Computed values

According to DD-r²SCANH, Pb3Sn2Se2Te3 (space group R3m) has a calculated lowest direct bandgap of 0.606 eV.
According to DFT (PBEsol), Cd3HgSSeTe2 (space group Amm2) has a calculated electronic band gap of 0.00 eV.
At the B1WC level, Mg2O4Si (space group I-42d, tetragonal) shows a calculated electronic band gap of 6.05 eV. In the lab, Mg2O4Si (forsterite, Pnma) shows a band gap of 8.8 eV (298 K, approximate value).
According to DD-RSH-CAM, Na6OTe2 (space group P-3m1, trigonal) has a calculated electronic band gap of 2.95 eV.
According to DFT (r2SCAN), ordered MgHf0.5Zr1.5In3 (space group I4mm, tetragonal) (at a pressure of 1.5 GPa) has a cell length a of 4.430 angstrom, a c-axis lattice parameter of 26.40 angstrom, a mass density of 7.625 g/cm^3, a mean nearest-neighbor separation of 3.112 angstrom, a shortest Mg–X distance (X in the first shell) of 3.125 angstrom and a longest Mg–X distance (X = first-shell neighbor) of 3.132 angstrom.
At the DFT (r2SCAN) level, La2Au (space group R-3m) shows a formation energy from the elements of -0.46 eV per atom.
At the r²SCAN+D3(BJ) level, ZrTe2 (space group R-3m) (remark: without LO-TO splitting) shows a highest Γ-point phonon frequency of 225 cm^-1.
According to PET-MAD-S 1.6 (machine-learned potential), ordered ZnSe0.75Te0.25 (space group Cm, monoclinic) has a formation energy from the elements of -0.78 eV per atom.
At the AM05 level, BeNaSb (space group P-6m2, hexagonal) (remark: doubtful: the gap is so narrow that the bands may be crossed or inverted) shows a calculated electronic band gap of 0.07 eV.
At the DFT (r2SCAN) level, Al5PtRh4 (space group P4/mmm, tetragonal) shows a formation energy from the elements of -1.12 eV per atom.
According to OFR2, NaCl-type SeSr has a volume per atom of 29.8 Å³/atom. In the lab, it shows a volume of 30.23 Å³/atom (diffraction).
At the DFT (PBEsol) level, Hg2Pb3S6Zn (space group P3m1, trigonal) shows a volume per atom of 28.0 Å³/atom.
According to DFT (PBEsol), Mg4SnGeO8 (space group F-43m) has a formation energy from the elements of -2.39 eV per atom.
At the optB86b-vdW level, Ga2S2Te (space group R3m) (remark: doubtful: it includes the strain energy of another functional's geometry) shows a formation energy from the elements of -0.46 eV per atom.
At the rigid-ion Morse (force field) level, Ni2ZrTiO6 (space group R3) shows a volume per atom of 11.0 Å³/atom.
At the hybrid DFT (HSE06) level, BeGeNa2S3Se (space group P1, triclinic) (remark: doubtful: it includes the strain energy of another functional's geometry) shows an energy relative to the composition-weighted average of Na2BeGeSe4 and Na2BeGeS4 in their I-4 forms of 1.45 meV atom⁻¹.
At the N12 level, SrAuSb (space group P63/mmc) shows a volume per atom of 27.3 Å³/atom. In experiments on it, the volume is 27.40 Å³/atom (diffraction).
At the DFT (PBEsol) level, AuI2Rb (space group P63/mmc, hexagonal) shows a Hill-averaged shear modulus GH of 0.82 GPa, a Young's modulus (Voigt–Reuss–Hill average) of 2.38 GPa, a second-order elastic constant C11 of 7.71 GPa, a second-order elastic constant C12 of 5.31 GPa and a second-order elastic constant C13 of 6.37 GPa.
According to DFT (r2SCAN), Na2PdC2 (space group P-3m1) (-3.6% uniaxial strain along [0001]) has a volume per atom of 17.5 Å³/atom.
At the SOGGA level, Ba4O10Si3 (space group I4/mmm, tetragonal) shows a formation energy from the elements of -2.74 eV per atom.
At the PET-OMat-S+D3(BJ) (machine-learned potential) level, SO2Cl2 (space group Fdd2) (remark: without LO-TO splitting) shows a highest Γ-point phonon frequency of 1341 cm^-1.
At the LDA+SOC level, Al2Mo5V (space group P-4m2, tetragonal) shows a density of states within about 0.2 eV of the Fermi energy of 0.357 states/eV per atom.
According to hybrid DFT (HSE06), AsLa2Te (space group R-3m, rhombohedral) ((11-20) biaxial strain, ε = -0.5%) has a calculated electronic band gap of 0.00 eV.
At the DD-r²SCANH level, C2Mg (space group P42/mnm, tetragonal) shows a calculated electronic band gap of 4.69 eV.
At the hybrid DFT (HSE06) level, orthorhombic BCr (shear strain of +1.2% between the [100] and [010] directions) shows a lowest q = 0 optical phonon frequency ν_opt (minus sign if imaginary) of 279.5 cm^-1.
At the DFT (PBEsol) level, Cu2Sc2Zn (space group Immm, orthorhombic) shows a K0 of 99 GPa.
According to DFT-LDA, As4Ca3Ga2 (space group C2/c, monoclinic) (remark: doubtful: it includes the strain energy of another functional's geometry) has a formation energy from the elements of -0.88 eV per atom.
According to PET-OMat-S (machine-learned potential), Mo3TiV4 (space group P4/mmm, tetragonal) has a formation energy from the elements of -0.07 eV per atom.
At the HSE06+D3(BJ) level, HfNbSn2S4Se4 (space group P-1) shows a calculated electronic band gap of 0.00 eV.
According to DFT-LDA, CuGeP2 (space group I-42d, tetragonal) ((001) biaxial strain, ε = +2%) has a volume per atom of 18.3 Å³/atom.
At the PET-OMat-S (machine-learned potential) level, cubic O2Zr shows a ΔE relative to P21/c of 69.53 meV atom⁻¹.
At the WC level, AlCuMo (space group I4mm, tetragonal) shows a density of states within about 0.2 eV of the Fermi energy of 0.512 states/eV per atom and a mean carrier speed at the Fermi energy of 4.734 10⁵ m/s.